According to HSE06+D3, α-As2Te3 (C2/m) (+2% biaxial strain in the (001) plane, other dimensions held) has a calculated minimum direct band gap of 0.804 eV, a total energy per atom referenced to zero strain of 4.540 meV per atom and an average in-plane stress (tensile positive) of 1.246 GPa. Measurements on unstrained As2Te3 (C2/m) find a band gap of 1.0 eV (298 K).

At the r2SCAN level, Cd3Zn3S2Se4 (P3m1) (+0.8% uniaxial strain along [1-100]) shows a lowest Γ-point phonon frequency excluding acoustic modes (imaginary reported as negative) of 24.43 cm^-1.

According to PET-MAD-S 1.6+D3(BJ) (machine-learned potential), ScPO4 (P21/c) has a volume per atom of 9.2 Å³ per atom. As measured, ScPO4 (I41/amd) has a volume of 10.50 Å³/atom (diffraction).

At the r2SCAN level, ordered Ti0.5Zr0.5VN2 (P3m1) shows a N(E) within ~0.2 eV of E_F of 0.547 states/eV per atom.

At the PET-OMat-S (machine-learned potential) level, the Sc-Rh-Ni-Zn compound ScRhNiZn (F-43m) shows a volume per atom of 14.5 Å³ per atom.

According to r2SCAN, BaFeSO6 (P312) has a formation energy per atom of -1.71 eV/atom.

According to PET-MAD-S 1.6 (machine-learned potential), CsInCl2 (cesium indium chloride) (R-3m) has a stiffness matrix element C44 of 11.13 GPa, a ν_H of 0.337, a polycrystalline longitudinal elastic wave velocity v_l of 2.665 km/s, a transverse wave speed c_T in a polycrystalline solid of 1.321 km/s and a Debye temperature from elastic constants of 132.3 K.

According to HSE06, CdZn2SeTe2 (P3m1) has a calculated band gap E_g of 1.04 eV.

According to HSE06+D3(BJ), Mo2W2Se7S (Cm) has a calculated minimum direct band gap of 1.529 eV.

According to r2SCAN+SOC, ordered Ga0.5Al0.5P0.5Sb0.5 (I212121) has a reciprocal of the direction-averaged inverse hole effective mass of 0.186 mₑ.

According to PBEsol, VPd2Pt (P4/mmm) (-1.6% biaxial strain in the (100) plane) (remark: without LO-TO splitting) has a highest-frequency Γ mode without LO–TO splitting of 231 cm^-1.

At the OFR2 level, the Ag-Ru-Au compound AgRuAu2 (I-4m2) shows a formation energy per atom of 0.40 eV/atom.

At the N12 level, Ca2AlVO6 (calcium aluminum vanadium oxide) (Fm-3m) shows a ν_H of 0.252, a polycrystalline longitudinal elastic wave velocity v_l of 9.149 km/s, a transverse wave speed c_T in a polycrystalline solid of 5.266 km/s and a Debye temperature from elastic constants of 804.3 K.

At the LDA level, L10 IrMn (P4/mmm) (+2.25% uniaxial strain along [001], other dimensions held) shows a net magnetization of 0.00 μB/atom.

At the TPSS level, the Sc-Zr-In-Ga compound ScZrInGa (P4mm) shows a volume per atom of 20.1 Å³ per atom.

According to LDA, ScGeTe3 (P-31m) has a volume per atom of 29.2 Å³ per atom.

According to PET-OMat-S+D3(BJ) (machine-learned potential), ordered In0.5Ga0.5S (P3m1) has a compression modulus of 29 GPa.

At the PBEsol level, ordered Hf2In0.5Ga0.5N (P-6m2) shows a volume per atom of 15.8 Å³ per atom.

According to PBEsol, ordered CaCuP0.5As0.5 (P-6m2) has a N(E) within ~0.2 eV of E_F of 0.164 states/eV per atom, a Voigt–Reuss–Hill shear modulus of 50.77 GPa, a Hill Young's modulus E_H of 124.5 GPa, a stiffness matrix element C11 of 187.5 GPa, a stiffness matrix element C12 of 52.49 GPa and a stiffness matrix element C13 of 39.12 GPa.

At the SOGGA level, Hg3Al3S3I2Br (P31m) (remark: doubtful) shows an effective mass of electrons of 0.31 mₑ.

According to PBEsol, Cd2Zn2S3Se (Pmm2) has a formation energy per atom of -0.69 eV/atom.

At the r2SCAN level, Na2CdZn3AlGaO8 (P1) shows an effective mass of electrons of 0.29 mₑ.

At the optB88-vdW level, SnGeSi6 (R3) (remark: doubtful: it includes the strain energy of another functional's geometry) shows a formation energy per atom of 0.21 eV/atom.

According to PBEsol, Ca2SrI6 (calcium strontium iodide) (P-62m) has a lowest Γ-point phonon frequency excluding acoustic modes (imaginary reported as negative) of -67.12 cm^-1, a relative permittivity ε_r (electronic contribution, averaged over directions) of 5.131, a n_∞ (orientational average) of 2.265 and a refractive index difference n_e − n_o of -0.002.

According to r2SCAN, ordered Sc0.5In0.25Ga0.25N (Cm) has a mass per unit volume of 6.068 g/cc, a mean NN distance of 2.196 Å, an a-axis lattice constant of 10.52 Å, a b of 3.174 Å, a c lattice constant of 5.487 Å and a lattice parameter β (conventional cell) of 99.08 degrees.

According to r2SCAN, ordered ZrSiTe0.5Se0.5 (P4mm) (+2% biaxial strain in the (110) plane) (remark: without LO-TO splitting) has a highest-frequency Γ mode without LO–TO splitting of 335 cm^-1.

According to PET-OMAD-S (machine-learned potential), La2SrSnO6 (lanthanum strontium tin oxide) (R-3) has a stiffness matrix element C44 of 34.47 GPa, a ν_H of 0.269, a polycrystalline longitudinal elastic wave velocity v_l of 4.388 km/s, a transverse wave speed c_T in a polycrystalline solid of 2.466 km/s and a Debye temperature from elastic constants of 323.5 K.

At the BEEF-vdW level, Co3Al2Si (P4/mmm) shows a N(E) within ~0.2 eV of E_F of 0.405 states/eV per atom, a spin polarization near E_F of 47.56 % and a largest atomic spin magnetic moment of 0.552 μ_B.

According to PBEsol, K2Ca2BiAs (P4mm) has a highest Γ-point phonon frequency of the simulation cell of 235.7 cm^-1 and a KCaAs–KCaBi mixing energy (P4/nmm endmembers as reference) of 12.69 meV per atom.

According to HSE03, hexagonal ZrO (P-62m) (remark: without LO-TO splitting) has a highest-frequency Γ mode without LO–TO splitting of 534 cm^-1.

According to HSE06, the Ba-Mg-In-Al compound Ba2MgInAl6 (C222) has a N(E) within ~0.4 eV of E_F of 0.225 states/eV per atom, a highest Γ-point phonon frequency of the simulation cell of 336.8 cm^-1 and a BaMgAl3–BaInAl3 mixing energy (I-4m2 endmembers as reference) of -9.579 meV per atom.

At the HSE06 level, Ag2TeF6 (P-31m) shows a volume per atom of 16.9 Å³ per atom.